Simulation summary

| Crystal | Symmetry | System | Functional | Result | experiment |
|---|---|---|---|---|---|
| Ta₃Al | Cmcm | - | r2SCAN meta-GGA | density of states within about 0.4 eV of the Fermi level 0.531 states/eV per atom | - |
| Hf₂Al₃ | Fdd2 | - | r2SCAN meta-GGA | density of states within about 0.4 eV of the Fermi level 0.473 states/eV per atom | - |
| CoAu₂Ni₂ | I4mm | - | r2SCAN meta-GGA | density of states within about 0.4 eV of the Fermi level 0.991 states/eV per atom; spin polarisation near the Fermi level -63.49 %; largest spin moment on one atom 2.076 μB | - |
| NbMoB4 | P6/mmm | 1 + 1 superlattice | r2SCAN meta-GGA | density of states within about 0.4 eV of the Fermi level 0.378 states/eV per atom | - |
| CoIr₂Si₂ | P3̄m1 | - | DFT (PBEsol) | density of states within about 0.4 eV of the Fermi level 0.314 states/eV per atom; shear modulus (Hill average) 113.8 GPa; Young's modulus (Hill average) 295.8 GPa; elastic constant C11 383.0 GPa; elastic constant C12 187.2 GPa; elastic constant C13 160.9 GPa | - |
| Ba₂Au₂GaSn | P2₁/c | superlattice, 2/2 stacking | DFT (PBEsol) | density of states within about 0.4 eV of the Fermi level 0.596 states/eV per atom | - |
| Mo₂RhCu₅ | Amm2 | - | HSE06 hybrid DFT | density of states within about 0.4 eV of the Fermi level 0.520 states/eV per atom | - |
| AuIn₂Sn₂Sb | P2/c | superlattice, 2/2 stacking | HSE06 hybrid DFT | density of states within about 0.4 eV of the Fermi level 0.375 states/eV per atom | - |
| Ru₃As₂ | P3̄m1 | - | HSE06 hybrid DFT | density of states within about 0.4 eV of the Fermi level 0.409 states/eV per atom | - |
| TiTaRuNi₃ | R3m | - | HSEsol | density of states within about 0.4 eV of the Fermi level 0.629 states/eV per atom | - |
| Heusler TaCo₂Al | - | - | PBEsol+SOC | density of states within about 0.4 eV of the Fermi level 0.548 states/eV per atom; largest spin moment on one atom 0.974 μB; largest orbital moment on one atom, in size 0.055 μB | ordered moment 0.75 μB (for Co) |
| LaYN₂ | P4/mmm | superlattice, 3/3 stacking | optB88-vdW | density of states within about 0.4 eV of the Fermi level 0.128 states/eV per atom | - |